Calculated properties

hexagonal TiCoSi (P-62m) was studied in RPBE, where its heat of formation equals -0.8 eV per atom.
Within PBE, hexagonal Ge3Si3N8 (P-6) is found to have a unit-cell edge length a of 7.891 Å, a cell length c of 3.017 Å, a D_calc of 4.228 g/cm3, a mean nearest-neighbor separation of 1.776 Å, a minimum distance from N to its nearest neighbors of 1.743 Å and a longest N bond length in the first coordination shell of 1.871 Å.
Within SCAN, WSi3C4 (P3m1) (remark: doubtful: it includes the strain energy of another functional's geometry) is found to have a heat of formation of 0.0 eV per atom.
Within GFN1-xTB (tight binding), rhombohedral AgCuBr2 (R-3m) is found to have an elastic tensor component C33 of 82.34 GPa and an elastic tensor component C44 of 18.45 GPa.
Within PBE, orthorhombic CdSn2CuO4 (Imm2) is found to have a heat of formation of -0.9 eV per atom.
Within PBE, Ge2BiIn3Se8 (C222) is found to have a mean density of states in a window of roughly ±0.4 eV centred on EF of 0.272 states/eV per atom.
A two-dimensional structure of GeIn2Te4 (in-plane εxx = εyy = +0.75%) was studied in LDA, where its work function φ equals 5.4 eV.
Within PBEsol, trigonal Ir2TlPb2 (P-3m1) (uniaxially strained by +1.2% along [0001]) is found to have a unit-cell edge length a of 4.676 Å, a cell length c of 5.652 Å, a D_calc of 15.57 g/cm3, a mean nearest-neighbor separation of 2.824 Å, a minimum distance from Pb to its nearest neighbors of 2.819 Å and a longest Pb bond length in the first coordination shell of 3.320 Å.
C54 TiSi2 (Fddd) (at 8 GPa) was studied in RPBE, where its mean density of states in a window of roughly ±0.2 eV centred on EF equals 0.351 states/eV per atom.
Within PBEsol, orthorhombic Pb2HfNbO6 (Pmm2) (remark: without LO-TO splitting) is found to have an ω_max(Γ) of 657 1/cm.
orthorhombic K4Cl3Br (Pmmm) was studied in LAK, where its electron effective mass m* equals 0.38 mₑ.
Fe3Ga (Fm-3m) (on the lattice of Fe3Si) was studied in MS2, where its mean density of states in a window of roughly ±0.2 eV centred on EF equals 0.808 states/eV per atom, its average electron speed at the Fermi level equals 2.810 10⁵ m/s, its near-EF spin polarization equals -28.64 % and its maximum site-projected spin moment equals 2.235 Bohr magnetons. In experiments on unstrained Fe3Ga (Fm-3m), the ordered moment is 2.5 μB (for Fe).
Within revPBE, orthorhombic FeNiB2 (Imma) is found to have a magnetic moment of 0.2 μB per atom.
SrCaHf2O6 (I-42m) was studied in PBEsol, where its hole effective mass mh* harmonically averaged over directions equals 1.012 mₑ.
wurtzite CuCl was studied in GFN1-xTB (tight binding), where its energy difference ΔE vs. the rock salt (B1) structure equals -45.43 meV/atom.
La2CrAlO6 (R-3) was studied in PBEsol, where its magnetic moment equals 0.3 μB per atom.
Ag2Ga (P-62m) was studied in SCAN (remark: doubtful: it includes the strain energy of another functional's geometry), where its heat of formation equals 0.0 eV per atom.
Within PET-OMat-S (machine-learned potential), orthorhombic ZrTi2Si2Ge (Cmmm) (uniaxially strained by -0.75% along [100]) is found to have an atomic volume of 16 Å³/atom.
NiSnN2 (P3m1) was studied in PET-OMat-S (machine-learned potential), where its atomic volume equals 13 Å³/atom.
Within MACE-MPA-0 (machine-learned potential), rhombohedral Sc2Hf3C4N (R3m) is found to have a lowest q = 0 optical phonon frequency ν_opt (minus sign if imaginary) of 70.78 1/cm.
Sn2SSe3 (P-3m1) was studied in LDA, where its computed lowest direct band-gap energy E_dir equals 0.671 eV.
Within PET-OMat-S (machine-learned potential), monoclinic Na3Ag2Cl5 (C2/m) is found to have an atomic volume of 23 Å³/atom.
Within PBEsol, cubic Au (Fm-3m) is found to have a mean density of states in a window of roughly ±0.2 eV centred on EF of 0.284 states/eV per atom, an average electron speed at the Fermi level of 13.37 10⁵ m/s, a G_VRH of 23.71 GPa, a Young's modulus (Voigt–Reuss–Hill average) of 68.05 GPa, an elastic tensor component C44 of 35.08 GPa and a transverse acoustic velocity vT in polycrystalline form of 1.110 km s⁻¹. When Au (Fm-3m) is measured, the shear modulus is 28.5 GPa (polycrystal, hard-drawn), the Young's modulus is 80 GPa (fcc, 293 K), the C44 is 42 GPa (fcc) and the transverse speed of sound is 1.2 km/s (approximate).
Within r2SCAN, trigonal Hf4PtS2Se8 (P3m1) is found to have a computed lowest direct band-gap energy E_dir of 1.210 eV.
tetragonal Pd2Cu3 (P4/mmm) (strained +1.12% in shear between [110] and [001]) was studied in PBE (remark: doubtful), where its mean density of states in a window of roughly ±0.2 eV centred on EF equals 0.415 states/eV per atom.
Within PET-OMat-S (machine-learned potential), monoclinic Co3NiSi8 (C2/m) (uniaxially strained by +2% along [100]) is found to have an atomic volume of 13 Å³/atom.
Within SevenNet-l3i5 (machine-learned potential), trigonal MnPt2Ni9 (P-3m1) is found to have a lowest q = 0 optical phonon frequency ν_opt (minus sign if imaginary) of 76.52 1/cm.
IrO2 (Fm-3m) (on the lattice of HfO2) was studied in PBEsol, where its mean density of states in a window of roughly ±0.2 eV centred on EF equals 0.466 states/eV per atom, its average electron speed at the Fermi level equals 4.694 10⁵ m/s, its elastic tensor component C11 equals 423.9 GPa, its elastic tensor component C12 equals 126.0 GPa, its elastic tensor component C44 equals -28.81 GPa and its maximum site-projected spin moment equals 0.000 Bohr magnetons.
trigonal Rb2ReF6 (P-3m1) was studied in PBE (remark: doubtful), where its maximum site-projected spin moment equals 1.462 Bohr magnetons.
hexagonal NbP (P6_3/mmc) (initialized in the NiAs-type phase) was studied in MACE-MPA-0 (machine-learned potential), where its heat of formation equals -0.9 eV per atom.
Within PW91, rutile SnO2 (P42/mnm) is found to have an atomic volume of 12 Å³/atom. In experiments on it, the volume is 11.91 Å³/atom (diffraction).
rutile TiO2 (+2.4% (100) biaxial strain) was studied in PBEsol, where its cell length c equals 3.013 Å, its D_calc equals 4.198 g/cm3, its mean nearest-neighbor separation equals 1.966 Å, its minimum distance from O to its nearest neighbors equals 1.966 Å, its longest O bond length in the first coordination shell equals 1.979 Å and its strain component in the direction normal to (100) equals -2.988 %. Experiment gives unstrained TiO2 (rutile, P42/mnm) a = 4.594, c = 2.962 Å and a density of 4.2 g/cm³ (specific gravity).